First-principles data

Crystal; Space group; observed; Theory; Remark; Volume per atom [Å³ per atom]
zinc-blende tantalum(III) nitride; F-43m; TaN (P6/mmm): volume = 11.28 Å³/atom (diffraction); DFT (PBE); -; 13.3
orthorhombic Mn-Fe-Co-Pd compound MnFeCo3Pd3; Pmmm; -; DFT (PBE); doubtful; 13.2